{"formula": "TaS2H", "sg": "R3m", "case": "Se_S (site 1 of 2), 1 in 14", "xc": "r2SCAN+D3(BJ)", "calculated maximum gap around the Fermi energy [eV]": 2.197, "calculated E_LUMO − E_HOMO [eV]": 2.197}
{"formula": "VAg3Te4", "sg": "Pmn21", "case": "Ta_V, 1 in 4", "xc": "hybrid DFT (HSE06)", "calculated maximum gap around the Fermi energy [eV]": 0.728, "calculated E_LUMO − E_HOMO [eV]": 0.728}
{"formula": "CdHg3Te4", "sg": "Amm2", "case": "Bi substituting for Hg (site 1 of 2), 1 in 12", "xc": "hybrid DFT (HSE06)", "calculated maximum gap around the Fermi energy [eV]": 0.406, "calculated E_LUMO − E_HOMO [eV]": 0.000}
{"formula": "antifluorite Mg2Ge", "sg": "Fm-3m", "xc": "r2SCAN+D3(BJ)", "calculated maximum gap around the Fermi energy [eV]": 0.424, "calculated E_LUMO − E_HOMO [eV]": 0.424, "expt.": "band gap = 0.57 eV (CaF2 type, indirect, optical)"}
{"formula": "KAsS3", "sg": "P1", "xc": "DFT (r2SCAN)", "calculated maximum gap around the Fermi energy [eV]": 2.135, "calculated E_LUMO − E_HOMO [eV]": 2.135}
{"formula": "AlScN2", "sg": "P2/m", "case": "neutral V_N (site 3 of 4), 24-atom cell", "xc": "r2SCAN+D3(BJ)-ATM", "calculated maximum gap around the Fermi energy [eV]": 0.473, "calculated E_LUMO − E_HOMO [eV]": 0.000}
{"formula": "CsMnO6At", "sg": "P312", "xc": "DFT-PBEsol", "remark": "doubtful: the moment doesn't fit the electron count, so bands are partly filled on this k-mesh", "calculated maximum gap around the Fermi energy [eV]": 0.641, "calculated E_LUMO − E_HOMO [eV]": 0.000}
{"formula": "hexagonal LaBr3", "sg": "P63/m", "case": "Cl substituting for Br, 1 in 18", "xc": "evGW@r2SCAN", "calculated maximum gap around the Fermi energy [eV]": 6.782, "calculated E_LUMO − E_HOMO [eV]": 6.782, "expt.": "undoped LaBr3 (P63/m): optical gap = 5.4 eV (10 K, synchrotron luminescence excitation spectra)"}
{"formula": "fergusonite YNbO4", "sg": "C2/c", "case": "C substituting for O (4-fold site), 1 in 16", "xc": "DFT-PBEsol", "remark": "doubtful", "calculated maximum gap around the Fermi energy [eV]": 1.284, "expt.": "undoped YNbO4 (monoclinic fergusonite, C2/c): band gap = 4.55 eV (powder, UV-vis diffuse reflectance)"}
{"formula": "thortveitite-type In2Si2O7", "case": "Pb_In, 1 in 6", "xc": "DFT (r2SCAN)", "calculated maximum gap around the Fermi energy [eV]": 2.253, "calculated E_LUMO − E_HOMO [eV]": 0.363}
{"formula": "CoAuF6", "case": "Ni_Co in a sheet, 1 in 4", "xc": "hybrid DFT (HSE06)", "calculated maximum gap around the Fermi energy [eV]": 3.285, "calculated E_LUMO − E_HOMO [eV]": 3.285, "highest spin magnetic moment among all atomic sites [μ_B]": 3.137}
{"formula": "Cu2CaO4", "sg": "I41/a", "xc": "DFT-PBEsol", "calculated maximum gap around the Fermi energy [eV]": 0.628, "calculated E_LUMO − E_HOMO [eV]": 0.628}
{"formula": "β-As2Te3", "sg": "R-3m", "xc": "r2SCAN+D3(BJ)", "calculated maximum gap around the Fermi energy [eV]": 0.267, "calculated E_LUMO − E_HOMO [eV]": 0.267, "expt.": "As2Te3 (amorphous): optical gap = 0.83 eV (298 K, Tauc gap)"}
{"formula": "AuBa2P", "sg": "R3m", "case": "Si_P, 1 in 7", "xc": "hybrid DFT (HSE06)", "calculated maximum gap around the Fermi energy [eV]": 0.671, "calculated E_LUMO − E_HOMO [eV]": 0.671, "total spin moment per cell [μ_B]": 1, "highest spin magnetic moment among all atomic sites [μ_B]": 0.139}
{"formula": "BaAgTeF", "sg": "P4/nmm", "case": "Mn substituting for Ag, 1 in 8", "xc": "DD-RSH-CAM", "remark": "doubtful: the moment doesn't fit the electron count, so bands are partly filled on this k-mesh", "calculated maximum gap around the Fermi energy [eV]": 2.532, "calculated E_LUMO − E_HOMO [eV]": 0.000, "total spin moment per cell [μ_B]": 4.25, "highest spin magnetic moment among all atomic sites [μ_B]": 4.607}
{"formula": "LuTaO4", "sg": "P21/c", "case": "Hf substituting for Ta, 1 in 8", "xc": "DFT (r2SCAN)", "calculated maximum gap around the Fermi energy [eV]": 4.197, "calculated E_LUMO − E_HOMO [eV]": 0.000}